formula	symmetry	case	theory	remark	result	measured
sphalerite-type cadmium(II) telluride	-	-	PET-OMat-S (machine-learned potential)	doubtful: it includes the strain energy of another functional's geometry	energy relative to the wurtzite structure -0.65 meV/atom	-
gahnite (zinc aluminate)	-	-1.6% uniaxial strain along [001]	GGA-PBE	-	density 4.476 g/cm³; mean distance to the nearest neighbour 1.925 Å; shortest distance from Zn to its first shell of neighbours 1.972 Å; longest distance from Zn to its first shell of neighbours 1.972 Å; mean transverse strain 0.570 %	unstrained ZnAl2O4 (gahnite, Fd-3m): density 4.62 g/cm³ (298 K, specific gravity)
hexagonal niobium monoarsenide	#187	-	PET-OMAD-S (machine-learned potential)	-	volume 17 Å³/atom	NbAs (I41md): volume 17.39 Å³/atom (diffraction)
GaP	R-3m	+1% biaxial strain in the (11-20) plane	GGA-PBEsol	-	lowest optical phonon at the zone centre (negative if imaginary) 71.50 cm⁻¹	-
monoclinic Co2GeSi	#11	-	r²SCAN	-	magnetic moment 0.2 μB/atom	-
tetragonal La2FeScO6 (lanthanum iron scandium oxide)	#123	at 5 GPa	GGA-PBEsol	-	density of states within about 0.2 eV of the Fermi level 0.379 states/eV per atom; spin polarisation near the Fermi level -77.80 %	-
trigonal Cd3Be3SSe5	#156	-	WC	-	calculated smallest direct gap 0.944 eV	-
NaAu2	Fd-3m	-	LDA	-	density of states within about 0.2 eV of the Fermi level 0.244 states/eV per atom	-
hexagonal Hf-Al compound HfAl	#187	-	GGA-PBEsol	-	lattice constant a 3.024 Å; lattice constant c 4.822 Å; density 8.934 g/cm³; mean distance to the nearest neighbour 2.977 Å; shortest distance from Hf to its first shell of neighbours 2.977 Å; longest distance from Hf to its first shell of neighbours 3.024 Å	HfAl (Bf type, Cmcm): density 8.97 g/cm³ (powder, directly measured density)
trigonal hafnium(IV) telluride	#164	+2.4% uniaxial strain along [0001]	PBE+D3(BJ)	-	calculated band gap 0.0 eV	-
tetragonal EuMnCoAs2 (europium manganese cobalt arsenide)	#119	+2.4% uniaxial strain along [110]	SevenNet-0 (machine-learned potential)	-	volume 18 Å³/atom	-
monoclinic SnSi2O6	#5	+3% uniaxial strain along [100]	GW (G0W0@PBE)	-	calculated smallest direct gap 6.361 eV	-